Sc₃Ru₃AlGe₂ (P6̄2m) by r²SCAN => mean atomic volume 16.0 Å3/atom
Sr₈NiPd₂ (C2/m) by r2SCAN+rVV10 => mean atomic volume 41.0 Å3/atom
Sr₄Zn₂Ga (R3̄m) by r²SCAN => mean atomic volume 33.7 Å3/atom
Li₄Yb(BO₃)₂ (Pnnm) by r²SCAN => mean atomic volume 10.0 Å3/atom
Sc₈C₃ON₃ (R3̄m) by r²SCAN => mean atomic volume 12.7 Å3/atom
Y2OI3 (C2/m) by r2SCAN+rVV10 => mean atomic volume 32.5 Å3/atom
ordered Hf₀.₅Ti₁.₅P (I4mm) by r²SCAN => mean atomic volume 15.4 Å3/atom
CaIrInSn (Amm2) by r²SCAN => mean atomic volume 22.3 Å3/atom
CsTl₂CeCl₆ (P2₁/c) by r2SCAN+U => mean atomic volume 36.1 Å3/atom
C₁₆H₁₂N₆O₆ (P2₁/c) by r2SCAN+rVV10 => mean atomic volume 9.5 Å3/atom
Rb₂ZnGe (Cmcm) by r²SCAN => mean atomic volume 34.7 Å3/atom
RbCu₂OsCl₈ (P1̄) by r2SCAN+U+rVV10 => mean atomic volume 25.0 Å3/atom
ScZrAuZn (Pmm2) by r²SCAN => mean atomic volume 19.0 Å3/atom
BaCaCuS3 (C2/m) by r²SCAN => mean atomic volume 24.1 Å3/atom
NH₄ZrF₅·H₂O (P2₁/c) by r2SCAN+rVV10 => mean atomic volume 9.2 Å3/atom [experimental value: volume 9.54 Å³/atom (diffraction)]
Ca₂Pt₃In (R3̄m) by r²SCAN => mean atomic volume 19.9 Å3/atom
Ca₅Ga₂Sb (I4/mcm) by r²SCAN => mean atomic volume 29.3 Å3/atom
RhIrBi₆ (P1̄) by r2SCAN+rVV10 => mean atomic volume 27.0 Å3/atom
C4H14GaN (Pnma) by r2SCAN+rVV10 => mean atomic volume 9.0 Å3/atom [experimental value: volume 9.77 Å³/atom (220 K, diffraction)]
RbPbMnBr₅ (C2/c) by r2SCAN+U+rVV10 => mean atomic volume 36.7 Å3/atom
Ti4Rh5Cu (P4/mmm) by r²SCAN => mean atomic volume 14.3 Å3/atom
Rb₃CrPu₂Te₆ (C2/m) by r2SCAN+rVV10 => mean atomic volume 36.0 Å3/atom
LaCuZn2 (F-43m) by r²SCAN => mean atomic volume 19.3 Å3/atom
Tl₄Bi₂S₅ (Pnma) by r2SCAN+rVV10 => mean atomic volume 27.2 Å3/atom [experimental value: volume 27.10 Å³/atom (diffraction)]
Mn₃FeIr₄ (Pmmm) by r²SCAN => mean atomic volume 13.5 Å3/atom
Cs₂SrU₂O₇ (I4/mmm) by r2SCAN+U => mean atomic volume 18.9 Å3/atom
C15H18ClF2NO (C2) by r2SCAN+rVV10 => mean atomic volume 8.6 Å3/atom
Sr₃CaCu₂O₆ (Cm) by r2SCAN+U => mean atomic volume 14.0 Å3/atom
Y₄PdAg₃ (Pmm2) by r²SCAN => mean atomic volume 24.1 Å3/atom
YCd₃P₃ (P6₃/mmc) by r²SCAN => mean atomic volume 23.2 Å3/atom
LaNiCuAl₂ (P4/nmm) by r²SCAN => mean atomic volume 18.2 Å3/atom
Sr4Nb3MoO12 (Im-3m) by r2SCAN+U => mean atomic volume 13.2 Å3/atom